Simulation summary

HfCo8 (I4/mmm) was studied in MACE-MPA-0 (machine-learned potential) (remark: without LO-TO splitting), where its highest Γ-point phonon frequency equals 245 cm⁻¹. MgS (F-43m) was studied in PBEsol (remark: doubtful: two programs disagree under PBEsol; without LO-TO splitting), where its highest Γ-point phonon frequency equals 334 cm⁻¹. Experiment gives MgS (Fm-3m) a highest zone-centre phonon of 240 cm⁻¹ (infrared spectroscopy).